DFT results

Formula & Symmetry & Case & Method & Remark & Result & lab value \\
\hline
Al$_2$In$_5$P$_7$ & P1, #1 & magnesium substituting for indium (site 3 of 5), 1 of 10 replaced & r²SCAN & - & substitutional energy 0.36 eV & - \\
InPd$_5$Ge & P4/mmm, #123 & - & r²SCAN+rVV10 & - & density of states N(E) averaged over approximately E$_F$ ± 0.4 eV 0.353 states/eV per atom & - \\
Ga$_3$Ag$_5$Sr$_2$ & P$\bar{4}$m2, #115 & - & GGA-PBEsol & - & density of states N(E) averaged over approximately E$_F$ ± 0.4 eV 0.362 states/eV per atom & - \\
CoNb$_8$ (100) surface & I4/mmm, #139 & slab thickness = 19.2 Å & HISS & doubtful: it includes the strain energy of another functional's geometry & surface energy σ 2.87 J/m2 & - \\
Au2Cu3InSn6 & Cm & neutral Au-on-Cu antisite (next to 1 Cu, 1 In and 6 Sn), 36-atom cell, from the pure elements & GGA-PBEsol & - & ΔE$_f$ -0.35 eV & - \\
Ga$_2$RhRu$_2$Mn & C2/m, #12 & - & HSE12s & not the ground state & density of states N(E) averaged over approximately E$_F$ ± 0.4 eV 0.333 states/eV per atom; spin polarisation near the Fermi level 28.11 %; largest atomic spin magnetic moment 4.250 μ_B & - \\
SnCaTeO$_6$ (11$\bar{2}$0) surface & P312, #149 & slab thickness = 5.3 Å & HSE & - & theoretical electronic band gap 3.35 eV & - \\
AlAsO4 & Cmmm & - & HSE12 & - & theoretical lowest direct bandgap 4.150 eV; hole effective mass m$_h$* harmonically averaged over directions 1.244 mₑ & - \\
Cd$_2$P$_3$I & C2/c, #15 & - & HSEsol & - & theoretical lowest direct bandgap 2.238 eV & Cd2P3I (Cc): band gap = 1.83 eV \\
SnCd$_4$Se$_5$ (001) surface & I4/mmm, #139 & slab thickness = 14.2 Å & r²SCAN & - & density of states N(E) averaged over approximately E$_F$ ± 0.2 eV 0.143 states/eV per atom & - \\
SnNi$_2$As (001) surface & Pmmn, #59 & slab thickness = 19.5 Å & r²SCAN & - & surface energy σ 1.09 J/m2 & - \\
Al$_2$VNb & P4/mmm, #123 & - & r²SCAN+SOC & - & density of states N(E) averaged over approximately E$_F$ ± 0.4 eV 0.604 states/eV per atom & - \\
InAl3P2As2 & Amm2 & neutral As vacancy (next to 4 Al), 32-atom cell & rVV10 & - & total spin moment m$_s$ of the cell 0.999 μ_B; largest atomic spin magnetic moment 0.063 μ_B & - \\
Ni$_6$Pt$_7$Co & C2/m, #12 & - & GGA-PBEsol & - & density of states N(E) averaged over approximately E$_F$ ± 0.4 eV 1.421 states/eV per atom; spin polarisation near the Fermi level -36.79 %; largest atomic spin magnetic moment 1.976 μ_B & - \\
alpha-PbO2-type GeO2 & Pbcn & Se substituting for O, 1 in 16 & HSE & - & theoretical width of the largest electronic gap close to E$_F$ 1.825 eV; theoretical electronic gap between occupied and empty levels 1.825 eV & undoped GeO2 (rutile, P42/mnm): optical gap = 5.35 eV (direct-allowed transition) \\
RhPt2 & I41/amd & - & HISS & - & theoretical electronic band gap 0.00 eV & - \\
delta-Al$_3$Pd$_2$ & - & tungsten substituting for aluminum (6-fold site), 1 of 18 replaced & HSE & - & density of states N(E) averaged over approximately E$_F$ ± 0.4 eV 0.287 states/eV per atom & - \\
Cs3IrO4 & I4/mmm & Pt substituting for Ir, 1 in 4 & optB88-vdW & - & total spin moment m$_s$ of the cell 8.942 μ_B; largest atomic spin magnetic moment 1.014 μ_B & - \\
Al$_2$Sr (11$\bar{2}$0) surface & P6/mmm, #191 & slab thickness = 9.3 Å & GGA-PBEsol & - & density of states N(E) averaged over approximately E$_F$ ± 0.2 eV 0.722 states/eV per atom & - \\
LaCsTe$_2$ (11$\bar{2}$0) surface & R3m, #160 & slab thickness = 9.3 Å & GGA-PBEsol & - & IP 4.30 eV & - \\
β-mercury sulfide & F$\bar{4}$3m, #216 & sodium substituting for mercury, 1 of 16 replaced & r²SCAN & - & lattice parameter a 5.938 Å; mean dopant–neighbour distance over the 4 closest atoms 2.658 Å; relative variation of the volume per atom -0.016 % & - \\
In8PCAs6 & Amm2 & far pair & r²SCAN+D3(BJ)-ATM+SOC & doubtful: it includes the strain energy of another functional's geometry & energy of the pair relative to the two isolated defects 0.031 eV & - \\
MoW (010) surface & Amm2, #38 & slab thickness = 4.4 Å & AM05 & doubtful & density of states N(E) averaged over approximately E$_F$ ± 0.2 eV 0.901 states/eV per atom & - \\
Cu$_6$CaSb$_4$ & P3, #143 & neutral native antimony interstitial, 33-atom cell, chemical potentials of the pure elements & DFT-LDA & doubtful: it includes the strain energy of another functional's geometry & ΔE$_f$ 1.51 eV & - \\
ZrPd2O6 & P-31m & (11-20) surface, 5.1 Å film & HISS & - & electron affinity χ 5.80 eV & - \\
Pt2CuGa & I4/mmm & neutral Ga-on-Cu antisite, 32-atom cell & r²SCAN & - & density of states N(E) averaged over approximately E$_F$ ± 0.4 eV 0.234 states/eV per atom & - \\
Sr2AgZn & P4/mmm & (110) surface, 5.4 Å film & DFT-LDA & - & theoretical electronic band gap 0.00 eV & - \\
ScLaP$_2$ (11$\bar{2}$0) surface & R$\bar{3}$m, #166 & slab thickness = 11.9 Å & HSE03 & - & density of states N(E) averaged over approximately E$_F$ ± 0.2 eV 0.126 states/eV per atom & - \\
Cr2MnZnF8 & C2/m & (100) surface, 3.4 Å film & GGA-PBEsol & not the ground state & largest atomic spin magnetic moment 4.190 μ_B & - \\
Sn$_3$CuAu$_4$ & P$\bar{6}$m2, #187 & - & HSE & - & density of states N(E) averaged over approximately E$_F$ ± 0.4 eV 0.342 states/eV per atom & - \\
BiLa$_4$As$_2$ & P2$_1$/m, #11 & neutral interstitial neon, 28-atom cell, chemical potentials of the pure elements & r²SCAN & - & ΔE$_f$ 1.11 eV & - \\
HgCdSSe & Pm, #6 & magnesium substituting for cadmium (site 1 of 2), 1 of 8 replaced & PET-OMat-S (machine-learned potential) & - & substitutional energy -1.36 eV & - \\